First-principles data

When a neutral O interstitial in Pt5Ag7 (space group Pm) (36-atom cell, Pt-rich) is calculated with PBEsol, the formation energy is 1.5 eV. When the (100) surface of BeCdSe2 (space group Pna21) (13.5 Å film) is calculated with HISS, the calculated electronic band gap is 3.3 eV. When orthorhombic ordered Mg0.5Zn0.5Na2SiSe4 (space group Amm2) is calculated with PBEsol, the electron band mass is 0.21 m_e. We ran r²SCAN+SOC on substitutional germanium on the tin site (Ge_{Sn}) in rhombohedral intermetallic Sc4Au3Sn (space group R-3m) (site fraction 1/4) and found that its energy of substitution is -0.5 eV. When the orthorhombic intermetallic BaCuGa2(110) surface (space group Cmcm) (7.8 Å thick film) is calculated with PBEsol, the workfunction is 3.9 eV. When a neutral sodium vacancy (V_{Na}) in ilmenite-type MnNaCl3 (30 atoms per supercell, pure elements as reference) is calculated with PBEsol, the formation energy is 3.0 eV. When substitutional cobalt on the aluminum site (Co_{Al}) (next to 1 N) in triclinic Al2In6N5P3 (space group P1) (site fraction 1/4) is calculated with BEEF-vdW, the N(E) within ~0.4 eV of EF is 0.139 states/eV per atom. When a neutral gold vacancy (V_{Au}) (next to 1 F) in orthorhombic Au4FBr3 (space group Cmm2) (simulation box of 32 atoms) is calculated with rVV10, the calculated largest Eg near the Fermi energy is 1.161 eV and the calculated E_LUMO − E_HOMO is 0.000 eV. We ran LDA (VWN) on trigonal intermetallic CoPd (space group P3m1) and found that its N(E) within ~0.4 eV of EF is 1.107 states/eV per atom, its electron spin polarization in an energy window around EF is -45.02 % and its largest single-site spin moment (m_max) is 1.836 Bohr magnetons. In experiments on CoPd (phase not stated), the ordered moment is 2 μB (for Co, neutron diffraction). We ran PET-MAD-S 1.6+D3(BJ) (machine-learned potential) on the (100) surface of KAg2VO4 (space group I-42m) (5.8 Å film) and found that its γ_surf is 0.5 J/m2. When tetragonal nickel aluminum gallium silicide (Ni18Al4GaSi) (space group I4/mmm) is calculated with r2SCAN, the magnetization M is 0.2 μ_B/atom. When a (11-20)-oriented surface of rhombohedral barium osmium fluoride (BaOsF6) (space group R-3) (7.5 Å thick film) is calculated with HISS, the ionisation energy is 7.7 eV. When substitutional tellurium on the selenium site (Te_{Se}) in B1 MgSe (site fraction 1/27) is calculated with PET-OMat-S (machine-learned potential), the energy of substitution is 1.1 eV. We ran HSE06 on a neutral Si vacancy (site 5 of 5) in GeSi3 (space group P-4m2) (48-atom cell) and found that its calculated E_LUMO − E_HOMO is 0.000 eV. We ran r2SCAN on the stannite-type CdCu2SiTe4(100) surface (15.2 Å thick film) and found that its E_vac − E_CBM is 4.7 eV. When monoclinic ordered AgAlS0.5Se1.5 (space group C2) is calculated with HSE06, the calculated largest Eg near the Fermi energy is 2.543 eV and the calculated E_LUMO − E_HOMO is 2.543 eV. When the (11-20) surface of KTlI2 (space group R-3m) (12.3 Å film) is calculated with PBEsol, the γ_surf is 0.2 J/m2. We ran r2SCAN on the (101) surface of Ba3Ni2O6 (space group I4/mmm) (11.4 Å film) and found that its γ_surf is 0.7 J/m2. We ran optB88-vdW on tetragonal intermetallic TiAg2Al9 (space group P4/mmm) and found that its N(E) within ~0.4 eV of EF is 0.413 states/eV per atom. When CsRbCd2SbAs (space group Imm2) is calculated with r²SCAN+SOC, the volume is 34 Å³ per atom. We ran MS-B86bl on a neutral Sc vacancy (site 3 of 3) in Sc5O2 (space group P-1) (28-atom cell, Sc-rich) (remark: doubtful: it includes the strain energy of another functional's geometry) and found that its formation energy is 1.8 eV. We ran PBEsol+D3 on a (100)-oriented surface of orthorhombic cadmium telluride (CdTe) (space group Pmmn) (11.5 Å thick film) and found that its calculated electronic band gap is 1.5 eV. When bulk CdTe (sphalerite, F-43m) is measured, the band gap is 1.5 eV (at Γ). When substitutional tin on the indium site (Sn_{In}) in rhombohedral Ga5InBAs7 (space group R3m) (site fraction 1/4) is calculated with LDA (remark: doubtful: it includes the strain energy of another functional's geometry), the energy of substitution is 0.5 eV. When CuGa4Al (space group I4/mcm) is calculated with PET-OMAD-S (machine-learned potential), the formation energy per atom is 0.0 eV per atom. When the tetragonal intermetallic MoCo3Al2(101) surface (space group P4/mmm) (5.2 Å thick film) is calculated with LDA, the workfunction is 4.4 eV. When the wurtzite LiBr(10-10) surface (10.7 Å thick film) is calculated with PBEsol, the calculated electronic band gap is 4.9 eV. In experiments on bulk LiBr (Fm-3m), the band gap is 7.6 eV. We ran r²SCAN+D3(BJ) on a 2D sheet of trigonal Al2Mg2Se3Te2 (space group P-3m1) (1 ML) and found that its ionisation energy is 5.3 eV. We ran PBEsol on the monoclinic intermetallic NiCu(001) surface (space group C2/m) (4.2 Å thick film) and found that its calculated electronic band gap is 0.0 eV. We ran r2SCAN on substitutional tungsten on the tin site (W_{Sn}) (10-fold site) in hexagonal intermetallic Pt2Sn3 (space group P6_3/mmc) (dopant: W, 5.56%) and found that its N(E) within ~0.4 eV of EF is 0.354 states/eV per atom. We ran PBEsol on tetragonal intermetallic Fe2ZnGa (space group P4/mmm) and found that its N(E) within ~0.4 eV of EF is 0.778 states/eV per atom, its electron spin polarization in an energy window around EF is -59.86 % and its largest single-site spin moment (m_max) is 2.136 Bohr magnetons. When substitutional silver on the potassium site (Ag_{K}) in tetragonal potassium iron oxide (KFeO2) (space group I-42d) (site fraction 1/8) is calculated with r²SCAN+rVV10, the total spin magnetic moment of the cell is 0.000 Bohr magnetons and the largest single-site spin moment (m_max) is 3.636 Bohr magnetons. We ran PBEsol on substitutional oxygen on the nitrogen site (O_{N}) in hexagonal GaZr4PN2 (space group P-6m2) (site fraction 1/8) and found that its energy of substitution is -1.1 eV.